Computed values

crystal	symmetry	case	theory	remark	result	experiment
monoclinic NaAgBe2Sb2	C2/m, No. 12	-	HSE06	-	theoretical band gap 0.80 eV	-
orthorhombic PtTiCu2	Cmmm, No. 65	-	HSE06	-	density of states within about 0.2 eV of the Fermi level 0.358 states/eV per atom; mean Fermi velocity 5.435 10⁵ m/s	-
hexagonal Ca2NI	P6_3/mmc, No. 194	+3% biaxial strain in the (10-10) plane, other dimensions held	HSE06	-	theoretical band gap 3.17 eV	-
Sn3TaSe6Te2	P2/m	-	rev-vdW-DF2	doubtful: it includes the strain energy of another functional's geometry	formation energy -0.35 eV per atom	-
thortveitite-type scandium pyrogermanate	C2/m, No. 12	-	HSE06	-	theoretical band gap 6.36 eV	-
tetragonal MgZn2O3	I-4m2, No. 119	-2.25% biaxial strain in the (110) plane, other dimensions held	HSE12s	-	theoretical smallest direct gap 3.707 eV	MgZn2O3 (alloy, P63mc): band gap = 3.99 eV (film, optical transmission)
tetragonal Ti2MoPd	P4/mmm, No. 123	-	HSE06	-	density of states within about 0.2 eV of the Fermi level 0.494 states/eV per atom; mean Fermi velocity 4.616 10⁵ m/s	-
hexagonal Nb4GeSiN2	P-6m2, No. 187	-	PBEsol	-	bulk modulus 219 GPa	-
orthorhombic silver copper sulfide	Cmcm, No. 63	-	WC	doubtful: it relaxed to a cell whose proportions differ from the given one's by over 8%	volume 17.1 Å³ per atom	volume = 18.00 Å³/atom (diffraction)
trigonal ZnCd2Hg3Te6	P3m1, No. 156	-	LDA	doubtful: it includes the strain energy of another functional's geometry	formation energy -0.21 eV per atom	-
Na3TeF	Pm-3m	-	HSE06	-	lattice constant a 4.686 Å; density 3.478 g/cm³; mean distance to the nearest neighbour 2.537 Å; shortest distance from Te to its first shell of neighbours 3.314 Å; longest distance from Te to its first shell of neighbours 3.314 Å	a = 4.703 Å (powder, X-ray diffraction)
monoclinic Rb2ThCl4IBr	Cm, No. 8	-	r2SCAN	-	formation energy -2.28 eV per atom	-
SrIn2PbCl6	R3	-	PBEsol	-	theoretical smallest direct gap 3.197 eV	-
hexagonal SrPt3Zn2	P6/mmm, No. 191	-	HISS	-	density of states within about 0.2 eV of the Fermi level 0.372 states/eV per atom	-
InGaZnO4	R3m	at 8 GPa	r2SCAN	-	lattice constant a 3.276 Å; lattice constant c 25.44 Å; density 6.615 g/cm³; mean distance to the nearest neighbour 1.958 Å; shortest distance from Zn to its first shell of neighbours 1.941 Å; longest distance from Zn to its first shell of neighbours 1.968 Å	InGaZnO4 (amorphous): density = 5.9 g/cm³ (film, X-ray reflectivity)
tetragonal Mg2NiPd3Al2	I4mm, No. 107	-	PET-OMat-S (machine-learned potential)	-	volume 14.9 Å³ per atom	-
orthorhombic La2Au4ZnCd3	C222, No. 21	-	OFR2	-	density of states within about 0.4 eV of the Fermi level 0.529 states/eV per atom	-
Ti3SiC	Pm-3m	-	r2SCAN	-	density 4.383 g/cm³; mean distance to the nearest neighbour 2.227 Å; lattice constant a 4.113 Å; mean distance from the Si site to its 12 nearest neighbours 2.909 Å	-
rhombohedral LuCdPO	R-3m, No. 166	on the lattice of LuZnPO	r2SCAN	-	lowest optical phonon at the zone centre (negative if imaginary) 87.59 cm⁻¹	-
K2Mg2PAs	P4mm	-	mBEEF	-	mean electron effective mass 0.23 electron masses	-
In3BP3As	Amm2	-	PET-MAD-S 1.6 (machine-learned potential)	-	shear modulus (Hill average) 36.90 GPa; Young's modulus (Hill average) 94.60 GPa; Poisson's ratio (Hill average) 0.282; Vickers hardness (empirical estimate) 5.572 GPa; longitudinal speed of sound in a polycrystal 5.002 km/s; transverse speed of sound in a polycrystal 2.757 km/s	-
tetragonal CsRbH2Cl4	I422, No. 97	-	vdW-DF3-opt2	-	formation energy -1.43 eV per atom	-
orthorhombic V5Mo3	Pmm2, No. 25	on the lattice of Ti5Mo3	HSE06	-	density of states within about 0.2 eV of the Fermi level 1.074 states/eV per atom	-
monoclinic Ga2Al2AsSb3	Cm, No. 8	-	r2SCAN	-	volume 27.5 Å³ per atom	-